## antifluorite disodium selenide (No. 225)
MS2 results
atomic volume: 25.8 Å^3/atom
expt.: volume 26.31 Å³/atom (diffraction)

## GaTh (No. 62)
r²SCAN results
maximum first-shell Th–neighbour separation r_max: 3.294 Å